Calculated properties

Crystal & Space group & System & Method & Remark & Result & observed \\
\hline
tau-MnAl & - & point defect $\mathrm{Pd_{Al}}$, 1 in 16 & v2-sregTM & - & D(E) averaged from about 0.4 eV below to about 0.4 eV above E$_F$ 0.578 states/eV per atom; spin polarisation near the Fermi level -37.53 %; total magnetization of the cell 40.91 μB; maximum site-projected spin moment 2.636 μB & - \\
monoclinic KH$_3$Cu$_2$P$_2$O$_8$F$_2$ & C2/m & point defect $\mathrm{v_{H}}^{×}$ (2-fold site), 36-atom cell & r2SCAN & - & computed largest gap near E$_F$ 2.670 eV; computed gap between the highest occupied and lowest unoccupied levels 0.000 eV & - \\
tetragonal Hf$_3$Mn$_2$Pd & P4/mmm & - & PBEsol+DMFT & - & maximum PM-phase persistent d-shell moment 0.276 μB; max. instantaneous d moment 1.801 μB; quasiparticle mass enhancement 1/Z 1.273 & - \\
TaAu4 & I4/mmm & (110) surface, 4.1 Å film & PET-MAD-S 1.6 (machine-learned potential) & - & surface energy 1.42 J/m² & - \\
tetragonal TaNiAl$_2$ & P4/mmm & (110) surface, 8.0 Å film & HSE06 & - & computed energy band gap 0.00 eV & - \\
monoclinic V$_3$Mo$_8$ & C2/m & - & SevenNet-l3i5 (machine-learned potential) & - & softest optical mode frequency at q = 0 (negative if unstable) 63.56 cm-1 & - \\
hexagonal HfCu$_2$Al & P6$_3$/mmc & (10$\bar{1}$0) surface, 10.8 Å film & HSE06 & - & D(E) averaged from about 0.2 eV below to about 0.2 eV above E$_F$ 0.361 states/eV per atom & - \\
cubic BaNiSn & P2$_1$3 & - & PET-OMat-S (machine-learned potential) & without LO-TO splitting & highest phonon wavenumber at q = 0 (without LO–TO splitting) 214 cm-1 & - \\
monoclinic PbCO$_2$Cl & C2/m & (110) surface, 4.1 Å film & HSE06 & - & valence band maximum below the vacuum level 7.68 eV & - \\
tetragonal Be$_2$SSe & P$\bar{4}$m2 & point defect $\mathrm{As_{S}}$, 25% As & LDA & doubtful & total magnetization of the cell 0.138 μB; maximum site-projected spin moment 0.041 μB & - \\
Cu2CdSiS4 & Pmn21 & Nb substituting for Si, 1 in 4 & r2SCAN+rVV10 & doubtful & computed largest gap near E$_F$ 0.712 eV & undoped Cu2CdSiS4 (wurtz-stannite, Pmn21): band gap 2.45 eV (300 K, indirect) \\
chalcopyrite MgSiP$_2$ & - & point defect $\mathrm{Sb_{Mg}}$, 1 in 16 & LDA & - & computed largest gap near E$_F$ 0.362 eV; computed gap between the highest occupied and lowest unoccupied levels 0.000 eV & undoped MgSiP2 (I-42d): band gap 2.2 eV \\